Computed values

Task: estimate the r2SCAN+U+rVV10 result for TlCrTiCl6 [C2/c].
Answer: magnetization M 0.56 μB per atom

Task: estimate the r2SCAN shifted to the HSE06 gap result for TlBa3IrO6 [R-3c].
Answer: direct optical absorption onset E_onset at 10 μm⁻¹ 1.59 eV and ideal solar cell efficiency η (thickness L = 0.5 μm, direct absorption) 27.5 %

Q: What does r2SCAN+rVV10 give for Pd3RhSe8 [#166]?
A: The maximum ρλ over the transport axes is 53.3 ×10⁻¹⁶ Ω m².

Q: What does DFT-r2SCAN give for Ba3InGaGe2 [#44]?
A: The C_abs/V of a small sphere in water (400–700 nm) is 13 μm²/μm³ and the C_abs/V of a small sphere in water (700–1350 nm) is 4.6 μm²/μm³.

Q: What does r2SCAN+rVV10 give for LaIn2PuTe4 [#10]?
A: The theoretical band-gap energy is 0.07 eV.

Q: What does DFT-HSE06 give for C8H10O4 [P21/c]?
A: The theoretical direct gap E_g^dir is 2.87 eV and the theoretical fundamental gap including spin–orbit effects is 2.87 eV.

Task: estimate the DFT-r2SCAN result for YCu2Zn5 [#71].
Answer: bandwidth of hyperbolic dispersion 0.00 eV and interband ε_2 averaged over 800–2500 nm 44

Task: estimate the DFT-HSE06 result for LaRhPdSn [#164].
Answer: theoretical band-gap energy 0.00 eV

Q: What does DFT-r2SCAN give for 121Sb Mössbauer spectroscopy of Cs2Sb3O(PO4)3 [#2]?
A: The mean isomer shift δ with respect to InSb is -5.09 mm/s.

Q: What does DFT-r2SCAN give for MnAgAu4 [P4/mmm]?
A: The d ln μ/d ln V of the magnetic moment μ is 0.26 and the inverse volume compressibility is 128 GPa.

Q: What does r2SCAN+rVV10 shifted to the HSE06 gap give for RbYSnCl6 [#149]?
A: The direct optical absorption onset E_onset at 1 μm⁻¹ is 4.82 eV, the theoretical E_onset − E_g is 0.05 eV, the direct optical absorption onset E_onset at 10 μm⁻¹ is 4.89 eV, the direct absorption coefficient at 589 nm is 0.00 per μm and the ideal solar cell efficiency η (thickness L = 0.5 μm, direct absorption) is 0.0 %.

Q: What does DFT-r2SCAN give for TiPt6In [#123]?
A: The intensity reflection coefficient at 450 nm is 66 %, the intensity reflection coefficient at 550 nm is 64 %, the intensity reflection coefficient at 633 nm is 61 % and the intensity reflection coefficient at 650 nm is 60 %.

Q: What does r2SCAN+rVV10 give for CaMgTe2 [#166]?
A: The ab-plane hole mass is 1.0 m_0 and the hole mass parallel to the c-axis is 0.31 m_0.

Q: What does r2SCAN+U give for perovskite ErFeO3?
A: The formation enthalpy is -2.92 eV atom⁻¹.
Experiment gives it a formation enthalpy of -1400 kJ/mol (298.15 K, solid-state electrochemical cells and DSC).

Q: What does DFT-r2SCAN give for YAgAu2 [#225] (remark: metallic, and in good metals electrons carry most of the heat)?
A: The Pugh's ductility index (B/G) is 6.63, the longitudinal sound velocity v_L is 3.17 km/s, the shear wave velocity is 1.12 km/s, the mean sound speed is 1.28 km/s, the Debye temperature θ_D is 140 K and the lower limit of lattice thermal conductivity is 0.41 W/(m K).

Task: estimate the DFT-r2SCAN result for MgNbPtCu [#216].
Answer: interband part of Im ε(ω) at a photon energy of 3 eV 9.9 and interband part of Im ε(ω) at a photon energy of 5 eV 9.4